Simulation summary

Task: estimate the HSE06 result for CuGeAsTe (I2₁2₁2₁, no. 24).
Answer: calculated smallest direct gap 0.47 eV, ρ_calc 5.75 g/cm³ and decomposition energy ΔEd (compound minus competing phases) 39 meV per atom

Q: What does HSE06 give for Pb₃Bi₂Se₆ (R3̄m, no. 166)?
A: The calculated smallest direct gap is 0.73 eV and the calculated SOC-corrected band gap is 0.06 eV.

Task: estimate the HSE06 result for KGdTe₂ (R3̄m, no. 166).
Answer: calculated smallest direct gap 1.94 eV

Q: What does HSE06 give for Bi2TiO5 (Cmc21)?
A: The calculated smallest direct gap is 3.92 eV and the calculated SOC-corrected band gap is 3.60 eV.

Task: estimate the HSE06 result for NaMg4(AsO4)3 (I-42d).
Answer: calculated smallest direct gap 5.77 eV

Q: What does HSE06 give for TaAsO₄ (Pnna, no. 52)?
A: The calculated smallest direct gap is 4.39 eV, the calculated SOC-corrected band gap is 4.25 eV, the ρ_calc is 6.64 g/cm³ and the decomposition energy ΔEd (compound minus competing phases) is 67 meV per atom.

Task: estimate the r²SCANh result for CuNiPdO₄ (Imma, no. 74).
Answer: calculated smallest direct gap 0.90 eV, ρ_calc 6.55 g/cm³ and decomposition energy ΔEd (compound minus competing phases) 33 meV per atom

Q: What does HSE06 give for ZrTeSe (P3m1, no. 156)?
A: The calculated smallest direct gap is 0.99 eV, the ρ_calc is 5.38 g/cm³ and the decomposition energy ΔEd (compound minus competing phases) is 2 meV per atom.

Q: What does HSE06 give for Mg2GeSiN4 (Pc)?
A: The calculated smallest direct gap is 5.09 eV.

Q: What does HSE06 give for Zr₇O₁₁N₂ (P1, no. 1)?
A: The calculated smallest direct gap is 4.64 eV, the calculated SOC-corrected band gap is 4.60 eV, the ρ_calc is 6.02 g/cm³ and the decomposition energy ΔEd (compound minus competing phases) is 45 meV per atom.

Task: estimate the HSE06 result for rhombohedral barium titanium oxide.
Answer: calculated smallest direct gap 4.51 eV, calculated SOC-corrected band gap 4.10 eV, ρ_calc 5.98 g/cm³ and decomposition energy ΔEd (compound minus competing phases) -29 meV per atom
When BaTiO3 (P4mm) is measured, the smallest direct gap is 3.05 eV (298 K, optical absorption), the band gap is 3.1 eV (powder, diffuse reflectance) and the density is 6.01 g/cm³ (ceramic, sintered, made by direct writing, near full density).

Task: estimate the HSE06 result for KZnInSe₃ (Cmcm, no. 63).
Answer: calculated smallest direct gap 1.88 eV and calculated SOC-corrected band gap 1.73 eV